Simulation summary

Calculations on zinc-blende MgTe with r²SCAN yield a modulus of rigidity of 14 GPa and a Young's modulus of 37 GPa. Calculations on monoclinic AgTlS$_2$ (space group P2/c) with r²SCAN yield a theoretical density of 6.08 g/cm^3, an energy above the convex hull of competing phases of 64 meV per atom and a cohesive energy (E$_{coh}$) of 2.88 eV atom⁻¹. Calculations on the monoclinic Ti$_2$NaKTe$_4$ (011) surface (space group P2/c) with r²SCAN yield a surface energy γ of 0.26 J/m^2. With r²SCAN, we obtain for monoclinic MnCoNaRbSe$_3$ (space group C2/m) a cell volume per atom of 29.9 A^3/atom. With r²SCAN, we obtain for hexagonal Mn$_2$BN (space group P-6m2) a r2SCAN full-QHA average linear CTE at 300 K of 6.4 ppm/°C and a percentage of the positive CTE contribution offset by negative-Grüneisen modes at 300 K (r2SCAN) of 0.00 %. Calculations on monoclinic TiC$_2$O$_6$ (space group P2$_1$/c) with r2SCAN+rVV10 yield a cell volume per atom of 10.6 A^3/atom. With r²SCAN, we obtain for monoclinic Nb$_3$K$_2$SbO$_{11}$ (space group C2/c) a theoretical density of 5.13 g/cm^3, an energy above the convex hull of competing phases of -17 meV per atom and a cohesive energy (E$_{coh}$) of 5.78 eV atom⁻¹. With r²SCAN, we obtain for the trigonal Cs$_3$Sb$_2$Br$_9$ (0001) surface (space group P-3m1) an E$_{vac}$ − E$_{VBM}$ of 5.64 eV. Calculations on tetragonal Tl$_5$Pd$_{14}$CoBH$_4$ (space group P4/m) with r²SCAN yield a formation energy of -0.23 eV atom⁻¹. With r2SCAN+rVV10, we obtain for orthorhombic ZrMgTe$_3$ (space group Pnma) a theoretical density of 4.96 g/cm^3 and a cohesive energy (E$_{coh}$) of 4.01 eV atom⁻¹. With HSE06, we obtain for MgIn2Se4 (space group I-4) a net spin moment of 0.00 μB/atom. Calculations on tetragonal VZrSbO$_7$ (space group P4$_2$/mmc) with r2SCAN+rVV10 yield a formation energy of -2.28 eV atom⁻¹. With r2SCAN+rVV10, we obtain for orthorhombic NbFe$_2$Sb (space group Pmn2$_1$) (no spin) a cell volume per atom of 14.5 A^3/atom. With r²SCAN, we obtain for tetragonal FeTe (space group I-4m2) (remark: the magnetic order is undecided) a net spin moment of 0.00 μB/atom. With r2SCAN+rVV10, we obtain for orthorhombic SnZnS (space group Pmm2) (no spin) a theoretical density of 5.48 g/cm^3, a cohesive energy (E$_{coh}$) of 3.26 eV atom⁻¹ and a D(E$_F$) of 0.191 per eV per atom. With r2SCAN+rVV10, we obtain for triclinic BeSi$_2$O$_5$ (space group P-1) a formation energy of -3.01 eV atom⁻¹. Calculations on tetragonal WBaF$_8$ (space group P4$_2$/mbc) with r²SCAN yield a theoretical E$_g$ of 3.86 eV. Calculations on cubic HgCa$_6$O$_8$ (space group Fm-3m) with r²SCAN yield a highest magnetic moment on any atom of 0.35 μB, a magnetization of 0.00 T and a FM stabilisation energy against the most favourable competing order of -21 meV per magnetic atom. With r2SCAN+U+rVV10, we obtain for monoclinic Cu$_2$O$_4$Se (space group Cc) a theoretical density of 5.27 g/cm^3. With r2SCAN+DMFT at 600 K, paramagnetic, we obtain for rhombohedral V$_6$Ta$_2$La$_3$SrNa$_4$O$_{24}$ (space group R32) (double counting: following, bands: r2scan, kelvin: 600) a gap in the paramagnetic DMFT spectral function of 0.0 eV and a highest DMFT-calculated instantaneous local moment along the quantization axis of 1.61 μB. Calculations on the orthorhombic Pd$_4$Ni$_2$Sc (151) surface (space group Cmmm) with PBEsol yield a surface energy γ of 1.93 J/m^2. Calculations on rhombohedral RhInF$_6$ (space group R-3) with derived from VASP (r2SCAN) and from the RPA on formation and cohesion (on r2SCAN's orbitals) yield a shift in formation energy E$_f$ on going from DFT to RPA of 0.16 eV atom⁻¹. With r2SCAN+rVV10, we obtain for GeTa2O7 (space group Pnma) a net spin moment of 0.00 μB/atom. With r²SCAN, we obtain for triclinic Sn$_2$CoSi$_2$ (space group P1) a theoretical E$_g$ of 0.00 eV. With r2SCAN+U+rVV10, we obtain for Sr2Mn2NCl5 (space group P-421m) a bulk modulus B of 45 GPa. Calculations on monoclinic MgCrC$_2$O$_6$ (space group C2) with r2SCAN+U+rVV10 yield a formation energy of -1.99 eV atom⁻¹. Calculations on In2SbSe5 (space group P3m1) with r2SCAN+rVV10 yield a formation energy of -0.49 eV atom⁻¹. Calculations on orthorhombic InCuGe$_2$P$_4$ (space group Pmn2$_1$) with r2SCAN+rVV10 yield a formation energy of -0.16 eV atom⁻¹. Calculations on MnCr2VTe6 (space group P-31m) with r²SCAN yield a μ_0M (r2SCAN) of 0.56 T, a self-consistent anisotropy field B$_a$ at the r2SCAN level of 16.4 T, a theoretical limit of the maximum energy product (self-consistent r2SCAN) of 62 kJ/m³ and a magnetic hardness parameter κ (self-consistent r2SCAN) of 3.83. Calculations on hexagonal IrCo$_3$FeTh (space group P-6m2) with r²SCAN yield a formation energy of -0.16 eV atom⁻¹. With r²SCAN, we obtain for monoclinic HfScY$_2$La$_3$BaO$_{12}$ (space group P2$_1$) a theoretical density of 6.52 g/cm^3, an energy above the convex hull of competing phases of 24 meV per atom and a cohesive energy (E$_{coh}$) of 7.06 eV atom⁻¹. With r²SCAN, we obtain for orthorhombic GaFe (space group Pnma) a cell volume per atom of 13.0 A^3/atom. Experimentally, GaFe (R-3m) has a volume of 13.33 Å³/atom (diffraction).